Calculations on potassium triborate [P-42_1m] with r²SCAN+rVV10 yield a density of 2.59 g/cc, an energy above the lowest-energy combination of other phases of 42 meV/atom and a cohesive energy E_c of 6.37 eV/atom. With HSE06, we obtain for lutetium tellurate [P-31c] a calculated min. direct gap of 4.92 eV. Calculations on cesium auride [P6_3/mmc] with r²SCAN+rVV10 yield a calculated band-gap energy of 0.00 eV. In experiments on CsAu (Pm-3m), the band gap is 2.5 eV. Calculations on full-Heusler Ni2MnSn with r²SCAN yield a maximum atomic magnetic moment μ_max of 3.84 μ_B, a magnetization of 0.95 T, an absolute DOS spin polarization at E_F of 22 % and a ferromagnetic stabilization energy relative to the lowest competing magnetic order of 74 meV per magnetic atom. When it is measured, the saturation magnetisation is 0.754 T (full Heusler, approximate value).